Simulation summary

## orthorhombic BiMoO8PRb2 (Ibca), at 300 K
DFT (r2SCAN) results
specific-heat-weighted anharmonic phonon linewidth in percent of frequency: 5.1

## tetragonal Fe2IrRh9 (P4/mmm)
DFT (r2SCAN) results
EFG Vzz (Ir): -2.85 ×10²¹ V/m²
Ir-site field-gradient asymmetry parameter: 0.00
Ir NQCC (absolute value): 56.3 MHz
highest nuclear quadrupole resonance frequency of iridium: 28.2 MHz

## chalcostibite copper antimony disulfide
revTPSS results
unit cell dimension a: 6.024 Å
b-axis length: 3.799 Å
cell parameter along the c axis: 14.237 Å
observed: a = 6.021, b = 3.802, c = 14.501 Å (orthorhombic chalcostibite, powder XRD, on the paper's own axes)

## orthorhombic molybdenum(VI) oxide (Pna21), vanadium substituting for Mo, in the growth that favours it most
r2SCAN with HSE06 band edges results
formation energy (charge +3, Fermi level at VBM): -2.66 eV
formation energy (charge +2, Fermi level at VBM): -1.30 eV
formation energy (charge -1, Fermi level at VBM): 2.98 eV

## rhombohedral BaTiO3 (R3m), interstitial Cu, in the growth that favours it most
r2SCAN with HSE06 band edges results
remark: further charges may be stable
formation energy (charge +3, Fermi level at VBM): -2.65 eV
formation energy (charge +2, Fermi level at VBM): -1.19 eV
formation energy (charge +1, Fermi level at VBM): 1.44 eV

## Co5B2P (I4/mcm)
r2SCAN + SOC results
magneto-crystalline anisotropy energy density K_MCA: -0.71 MJ/m³
MAE: -0.064 meV per magnetic atom

## tetragonal MgO4V2 (I41/a), V 2p core level, reference: vanadium, in space group 229
DFT (r2SCAN) results
binding energy relative to the valence band maximum: 512.25 eV
final-state contribution to the CLS: -0.25 eV

## tetragonal CeOS2Sn (P4/nmm)
DFT (r2SCAN) results
reflectivity for light of wavelength 450 nm: 31 %
reflectivity for light of wavelength 550 nm: 30 %
reflectivity for light of wavelength 633 nm: 23 %
reflectivity for light of wavelength 650 nm: 22 %

## c-Zr3N4 (I-43d), O on N's site, in equilibrium with the phases into which the crystal would decompose
r2SCAN with HSE06 band edges results
remark: further charges may be stable
defect formation energy at mid-gap: 0.39 eV

## orthorhombic ditungsten carbide (010) on top of cubic NdCd(111)
r2SCAN+rVV10 results
work of interfacial separation: 3.53 J m⁻²
shortest interatomic distance across the interface: 2.52 Å
CPD: 1.84 eV

## tetragonal La2Pd2Pt4Si (I4/mmm)
DFT (r2SCAN) results
EFG Vzz (Pt): -16.2 ×10²¹ V/m²
Pt-site field-gradient asymmetry parameter: 0.48

## orthorhombic As2Rb2Sn (Ibam), valence-band holes
HSE06 + SOC results
maximum power factor divided by relaxation time at 300 K: 6.3 ×10¹⁰ W/(m K² s)
maximum power factor divided by relaxation time at 600 K: 14 ×10¹⁰ W/(m K² s)
maximum power factor divided by relaxation time at 900 K: 19 ×10¹⁰ W/(m K² s)

## Ag2VO2(AsO4) (P-1), Si on V's site, in the growth that favours it most
r2SCAN with HSE06 band edges results
defect formation energy at mid-gap: 2.52 eV

## cubic Co2GaV (Fm-3m), neutral Ga-site vacancy (v(Ga)), Ga-rich
DFT (r2SCAN) results
remark: ends as Co on Ga's site beside a vacancy of Co
E_form: 2.7 eV

## monoclinic AgIrSr5 (C2/c)
DFT (r2SCAN) results
EFG Vzz (Ir): -3.82 ×10²¹ V/m²
Ir-site field-gradient asymmetry parameter: 0.96
Ir NQCC (absolute value): 75.4 MHz
highest nuclear quadrupole resonance frequency of iridium: 43.1 MHz

## orthorhombic gallium(III) oxide (Pbcn), valence-band holes
HSE06 + SOC results
absolute Seebeck coefficient S(T = 300 K) at doping level N = 1e+18 cm⁻³: 800 uV/K
absolute Seebeck coefficient S(T = 300 K) at doping level N = 1e+19 cm⁻³: 602 uV/K
absolute Seebeck coefficient S(T = 300 K) at doping level N = 1e+20 cm⁻³: 405 uV/K
absolute Seebeck coefficient S(T = 300 K) at doping level N = 1e+21 cm⁻³: 216 uV/K

## tetragonal CaN2Rh2Sr (P-4m2)
DFT (r2SCAN) results
VLT (10 nm film): 52 %

## PbCdO3 (Pnma), holes
r2SCAN + SOC results
remark: The undoped crystal's own electrons and holes change the coefficient by 10 μV/K or more up to 10¹⁹ per cm³ at 300 K, up to 10²⁰ at 600 K and up to 10²¹ at 900 K, and the second set's often at heavier doping and lower temperature too. Those values, of which some even have their sign reversed, hang on the gap, and on giving electrons and holes the same relaxation time. r2SCAN usually makes a gap too narrow
maximum power factor divided by relaxation time at 600 K: 29 ×10¹⁰ W/(m K² s)
maximum power factor divided by relaxation time at 900 K: 20 ×10¹⁰ W/(m K² s)

## orthorhombic BaGe2Ir (Cmcm)
DFT (r2SCAN) results
Ir NQCC (absolute value): 317 MHz
highest nuclear quadrupole resonance frequency of iridium: 165 MHz

## tetragonal Au2BaGa6 (P4/mmm), 197Au Mössbauer spectroscopy
DFT (r2SCAN) results
quadrupole splitting (QS) at the Au site: -0.98 mm/s
EFG Vzz (Au): -9.27 ×10²¹ V/m²
Au-site field-gradient asymmetry parameter: 0.00

## tetragonal OPd2Y4 (I4/mmm)
DFT (r2SCAN) results
plasma frequency ωp: 2.09 eV
√⟨v_F²⟩: 3.00 ×10⁵ m/s
product of electrical resistivity ρ and carrier mean free path λ: 39.2 ×10⁻¹⁶ Ω m²
smallest principal plasma frequency: 1.11 eV
highest plasma frequency ωp in any direction: 2.43 eV
ρ0λ along the best axis: 30.1 ×10⁻¹⁶ Ω m²

## tetragonal Co2PdZr (P4/mmm)
r2SCAN + SOC results
orbital moment per Zr atom (M ∥ c): 0.000 Bohr magnetons
orbital moment μL of Zr for spins parallel to the a axis: -0.011 Bohr magnetons

## tetragonal AuFe2V2 (P4/mbm)
DFT (r2SCAN) results
spin wave stiffness D: 3050 meV Å²
exchange stiffness A: 16 pJ/m

## orthorhombic Cl4Na2Ti (Pbam)
r2SCAN+U results
spin-wave bandwidth: 9.0 meV
largest spin-wave velocity: 5.2 km/s